compound; space group; case; theory; remark; top zone-centre optical mode [cm^-1]; expt.
Sr2AsH; P4/mmm, No. 123; -; PBE; without LO-TO splitting; 769; -
Na4LiH5; I4/mmm; -; PBEsol; without LO-TO splitting; 1098; -
tin oxide (SnO2); -; freestanding sheet; r2SCAN; without LO-TO splitting; 568; -
1T-PtSe2; P-3m1, No. 164; -; LDA; without LO-TO splitting; 221; -
CdSb-type ZnSb; -; under uniaxial strain of +2% in the [100] direction, other dimensions fixed; PBEsol; without LO-TO splitting; 197; unstrained ZnSb (orthorhombic, Pbca): highest zone-centre phonon = 195 cm⁻¹ (single crystal, infrared reflectivity)
α-GeTe; R3m, No. 160; -1.5% equibiaxial strain in (0001); revPBE; without LO-TO splitting; 168; unstrained GeTe (rhombohedral, R3m): highest zone-centre phonon = 123 cm⁻¹ (A1 mode, Raman)
ordered AlP0.5As0.5; P2_13, No. 198; -; PBE; without LO-TO splitting; 409; -
InGaS2; P63mc; -; PET-OMAD-S+D3(BJ) (machine-learned potential); without LO-TO splitting; 335; -
orthorhombic SiS2; Ibam, No. 72; +1.6% equibiaxial strain in (001); r2SCAN+D4; without LO-TO splitting; 626; unstrained SiS2 (bulk chain structure of edge-sharing tetrahedra, Ibam): highest zone-centre phonon = 630 cm⁻¹ (Raman)
CsCl-type RuSi; Pm-3m; -3% uniaxial strain along [001]; PET-MAD-S 1.6 (machine-learned potential); without LO-TO splitting; 262; -
Ti2GeO6; C222, No. 21; -; PBEsol; without LO-TO splitting; 994; -
SbNbO4; Cmmm, No. 65; -; r2SCAN; without LO-TO splitting; 674; -
ordered Ga0.75Al0.25P0.75Sb0.25; Amm2, No. 38; -; GFN1-xTB (tight binding); without LO-TO splitting; 406; -
Sn2Pb3CGe4; Imm2, No. 44; -; PET-OMAD-S (machine-learned potential); without LO-TO splitting; 399; -
ScSbTe3; Immm, No. 71; -; SevenNet-l3i5 (machine-learned potential); without LO-TO splitting; 194; -
titanium tantalum carbide (TiTaC2); Pmmn, No. 59; -; PBEsol; without LO-TO splitting; 672; -
B20 NiSi; P213; -; PET-MAD-S 1.6 (machine-learned potential); without LO-TO splitting; 384; NiSi (Pnma): highest zone-centre phonon = 398 cm⁻¹ (film, Raman scattering at room temperature)
cubic CsPbBr3; Pm-3m; +3% biaxial strain in the (111) plane, other dimensions held; PBEsol; without LO-TO splitting; 74; -
ordered Si0.5Ge0.5; P3m1, No. 156; +1% equibiaxial strain in (10-10); PET-MAD-S 1.6 (machine-learned potential); without LO-TO splitting; 477; Si0.5Ge0.5 (diamond-type random alloy, Fd-3m): highest zone-centre phonon = 490 cm⁻¹ (film, 300 K, Raman scattering)
In3Ga2P5; R3m; -; PBEsol; without LO-TO splitting; 364; -
Al4As3Sb; R3m; +1% biaxial strain in the (0001) plane; GFN1-xTB (tight binding); without LO-TO splitting; 398; -
β-Sn; -; -; PBEsol; without LO-TO splitting; 132; highest zone-centre phonon = 126.6 cm⁻¹ (β-Sn, Γ5 mode, zero-pressure value of fit to pressure data, Raman spectroscopy)
titanium nitride (TiN); -; +3% [001] uniaxial strain; PET-OMat-S (machine-learned potential); without LO-TO splitting; 501; -
titanium niobium silicide (TiNbSi2); Immm, No. 71; -1.2% [010] uniaxial strain; PBEsol; without LO-TO splitting; 387; -
lanthanum boride (LaB2); I4/mmm, No. 139; -; PW91; without LO-TO splitting; 1093; -
ordered Sn0.5Si0.5O2; Cmmm, No. 65; biaxially strained by +2% in the (001) plane, cell otherwise fixed; PBEsol; without LO-TO splitting; 774; -
2H-WSe2; -; +2% equibiaxial strain in (0001); r2SCAN+rVV10; without LO-TO splitting; 304; unstrained WSe2 (P63/mmc): highest zone-centre phonon = 310 cm⁻¹ (resonant Raman scattering)
galena (PbS); -; -; PBEsol; without LO-TO splitting; 71; highest zone-centre phonon = 65.04 cm⁻¹ (300 K, zone-centre TO phonon)
B2 AuMg; Pm-3m; +3.6% uniaxial strain along [001], other dimensions held; EAM (force field); without LO-TO splitting; 244; -
Tl2TeCl6; Fm-3m, No. 225; under uniaxial strain of +2% in the [001] direction, other dimensions fixed; LDA; without LO-TO splitting; 305; -
lanthanum scandium iron oxide (La2ScFeO6); P4/mmm, No. 123; -; SevenNet-l3i5 (machine-learned potential); without LO-TO splitting; 713; -
rutile-type IrO2; -; +1% equibiaxial strain in (110); MACE-MPA-0 (machine-learned potential); without LO-TO splitting; 653; unstrained IrO2 (rutile, P42/mnm): highest zone-centre phonon = 752 cm⁻¹ (A1g, highest of Raman-active modes only, Raman scattering)